Within PBE, B1 magnesium sulphide is found to have a V/N of 17.8 Å^3/atom. Experiment gives it a volume of 17.61 Å³/atom (diffraction). Within MEAM (force field), B2 NiMn in Pm-3m is found to have a V/N of 11.7 Å^3/atom. When NiMn (Pm-3m) is measured, the volume is 13.23 Å³/atom (diffraction). Within PBE, barium magnesium iridium oxide (Ba2MgIrO6) in Fm-3m (under 5 GPa) (remark: not the ground state) is found to have a V/N of 13.1 Å^3/atom. Nb5Si3 (pentaniobium trisilicide) in I4/mcm (under biaxial strain of +3% in the (001) plane) was studied in PBEsol, where its V/N equals 16.4 Å^3/atom. Measurements on unstrained Nb5Si3 (I4/mcm) find a volume of 15.91 Å³/atom (diffraction). Within Vashishta (force field), WZ indium(III) phosphide (under 1.5 GPa) is found to have a V/N of 25.3 Å^3/atom. Experimentally, InP (F-43m) at ambient pressure has a volume of 25.03 Å³/atom (diffraction). beta-tin(IV) nitride was studied in MACE-MPA-0+D3(BJ) (machine-learned potential), where its V/N equals 16.8 Å^3/atom. Within PBEsol, hafnium molybdenum phosphide (HfMoP2) in Imm2 (-2.4% [001] uniaxial strain) is found to have a V/N of 15.6 Å^3/atom. Within PBEsol, palladium iridium platinum germanide (Pd3IrPt2Ge3) in Pm is found to have a V/N of 15.0 Å^3/atom. Within r2SCAN, RbAlO2 (rubidium aluminate) in Fd-3m is found to have a V/N of 16.3 Å^3/atom. In experiments on it, the volume is 15.47 Å³/atom (diffraction). Within r2SCAN, calcium aluminum tin oxide (CaAl2SnO6) in R32 (under 5 GPa) is found to have a V/N of 9.7 Å^3/atom. Within PBEsol, defect chalcopyrite HgAl2Se4 (under biaxial strain of +3% in the (110) plane) is found to have a V/N of 26.4 Å^3/atom. Experimentally, unstrained HgAl2Se4 (I-4) has a volume of 24.99 Å³/atom (diffraction). Within PBE, Hf3NiSi4 in Pm (+1.5% biaxial strain in the (010) plane) is found to have a V/N of 16.6 Å^3/atom. ZrV5CN5 in P3m1 was studied in PBEsol, where its V/N equals 9.0 Å^3/atom. Within PET-MAD-S 1.6 (machine-learned potential), Ag2PbGeSe4 in I-4 is found to have a V/N of 28.9 Å^3/atom. MoWO5 in Amm2 was studied in PBEsol, where its V/N equals 13.0 Å^3/atom. Within LDA, beryllium hafnium aluminum antimonide (Be2Hf2AlSb) in P-6m2 (under biaxial strain of -1.6% in the (0001) plane) is found to have a V/N of 15.4 Å^3/atom.